Calculated properties

trigonal BaSi2 (P-3m1) (-1.6% uniaxial strain along [11-20]) was studied in r²SCAN, where its phonon-limited resistivity at 300 K equals 31.9 μΩ cm.
Within r²SCAN, L12 Rh$_3$Zr is found to have a phonon-limited resistivity at 300 K of 11.9 μΩ cm.
Within GGA-PBEsol, tetragonal AlMo$_4$ (I4/m) is found to have a phonon-limited resistivity at 300 K of 25.8 μΩ cm.
As measured, unstrained OsB2 (orthorhombic, Pmmn) has a resistivity of 36 μΩ cm (ceramic, 300 K, four-probe ac resistivity). Within r²SCAN, orthorhombic OsB2 (Pmmn) (-1% biaxial strain in the (001) plane) is found to have a phonon-limited resistivity at 300 K of 22.7 μΩ cm.
Within GGA-PBEsol, hexagonal AlC$_2$Mo$_2$V (P6$_3$/mmc) (on the lattice of TiMo2AlC2) is found to have a phonon-limited resistivity at 300 K of 31.2 μΩ cm.
Within r²SCAN, tetragonal RuY$_3$Zn$_2$ (P4/mmm) is found to have a phonon-limited resistivity at 300 K of 32.6 μΩ cm.
As measured, unstrained Ta (bcc, Im-3m) has a resistivity of 13.1 μΩ cm (300 K). Ta (Im-3m) (+2% uniaxial strain along [001], other dimensions held) was studied in GGA-PBEsol, where its phonon-limited resistivity at 300 K equals 13.7 μΩ cm.
Within r²SCAN, tetragonal AlTaW$_6$ (P4/mmm) is found to have a phonon-limited resistivity at 300 K of 29.0 μΩ cm.
cubic GaMgPd$_2$ (Fm-3m) was studied in GGA-PBEsol, where its phonon-limited resistivity at 300 K equals 9.8 μΩ cm.
Within r²SCAN, trigonal Ba$_2$Cd$_2$Sr (P-3m1) is found to have a phonon-limited resistivity at 300 K of 88.2 μΩ cm.
Within r²SCAN, cubic CuIr$_7$ (Fm-3m) (on the lattice of Pt7Cu) is found to have a phonon-limited resistivity at 300 K of 20.8 μΩ cm.
Within GGA-PBEsol, orthorhombic RhRu (Pmmn) is found to have a phonon-limited resistivity at 300 K of 8.5 μΩ cm.
Within r²SCAN, tetragonal Ag$_3$AuSc$_4$ (P4/mmm) (remark: doubtful) is found to have a phonon-limited resistivity at 300 K of 27.3 μΩ cm.
cubic Ag$_2$InTi (Fm-3m) was studied in r²SCAN, where its phonon-limited resistivity at 300 K equals 27.8 μΩ cm.
rhombohedral Nb$_3$W$_4$ (R-3m) (on the lattice of Ta4Nb3) was studied in GGA-PBEsol, where its phonon-limited resistivity at 300 K equals 6.2 μΩ cm.
Measurements on CoO2Pd (R-3m) at ambient pressure find a resistivity of 3.65 μΩ cm (in the basal plane, 300 K, four top contacts). Within r²SCAN, delafossite CoO$_2$Pd (at 10 GPa) is found to have a phonon-limited resistivity at 300 K of 3.7 μΩ cm.
Within r²SCAN, orthorhombic GaTiV$_6$ (Amm2) (remark: doubtful) is found to have a phonon-limited resistivity at 300 K of 70.8 μΩ cm.
Measurements on VB (Cmcm) find a resistivity of 35 μΩ cm (293 K). Within r²SCAN, CrB-type vanadium monoboride is found to have a phonon-limited resistivity at 300 K of 10.1 μΩ cm.
Within r²SCAN, tetragonal TaV (P4/mmm) (3 + 3 superlattice) is found to have a phonon-limited resistivity at 300 K of 31.9 μΩ cm.
Within GGA-PBEsol, AuTe2S (Cm) is found to have a phonon-limited resistivity at 300 K of 46.7 μΩ cm.
rhombohedral CClLa$_2$ (R-3m) was studied in r²SCAN, where its phonon-limited resistivity at 300 K equals 46.6 μΩ cm.
Within GGA-PBEsol, hexagonal MoN$_4$Ti$_3$ (P-6m2) (on the lattice of W3MoN4) is found to have a phonon-limited resistivity at 300 K of 55.0 μΩ cm.
Within GGA-PBEsol, orthorhombic PtRh$_2$ (Immm) is found to have a phonon-limited resistivity at 300 K of 5.8 μΩ cm.
trigonal CuIr$_2$ (P-3m1) was studied in r²SCAN, where its phonon-limited resistivity at 300 K equals 6.2 μΩ cm.